Simulation summary

Na3AuO [Pm-3m] / BLYP+D3(BJ) / me* 0.24 mₑ
GaInO3 [R3c], (11-20) surface plane, 5.3 Å thick film / HSE06@PBE / calculated band gap 2.76 eV [observed: bulk GaInO3 (β-Ga2O3 type, C2/m): band gap 3.3 eV (approximate)]
SbSeI (antimony selenoiodide) [Pnma] / PET-MAD-S 1.6+D3(BJ) (machine-learned potential) / formation energy -0.48 eV atom⁻¹ [observed: formation enthalpy -77.31 kJ/mol (powder, 298 K, electromotive force)]
FeSbS [P21/c], (010) surface, 8.8 Å film / GGA-PBEsol (remark: doubtful) / work function φ 4.77 eV
HfIr3Rh3As4 [Amm2] / r2SCAN meta-GGA / DOS near EF (about ±0.4 eV) 0.473 states/eV per atom
PbCdSe2 [Pmn21], (100) surface, 8.1 Å film / HSE06@PBE / calculated minimum direct band gap 1.839 eV
LiNbO2 [Cmcm], N substituting for O, under -1% of biaxial strain in the (11-20) plane, 25% N / r2SCAN meta-GGA (remark: doubtful) / total spin moment per cell 0.378 Bohr magnetons / largest local magnetic moment (spin contribution) 0.206 Bohr magnetons
ZrN (zirconium nitride) [P63/mmc], neutral vacant N site, cell size N_atoms = 36 / SCAN / DOS near EF (about ±0.4 eV) 0.280 states/eV per atom
wurtzite cadmium sulfide / GGA-PBEsol / calculated largest eigenvalue gap in the neighborhood of the Fermi level 1.086 eV / calculated energy of the lowest unoccupied state relative to the highest occupied state 1.086 eV [observed: band gap 2.4 eV (295 K)]
Al2SbAs [P-4m2] / GGA-PBEsol / ρ 4.002 g/cm³ / ⟨dNN⟩ 2.534 angstrom / mean bond length at the Sb site for 4-fold coordination 2.633 angstrom / mean bond length at the As site for 4-fold coordination 2.501 angstrom
LiO4I [I41/a], ultrathin sheet, 5-layer-thick film / PBE0@PBE / E_vac − E_VBM 10.31 eV
TaP (tantalum phosphide) [P-6m2], (11-20) surface plane, 16.4 Å thick film / GGA-PBE / DOS near EF (about ±0.2 eV) 0.358 states/eV per atom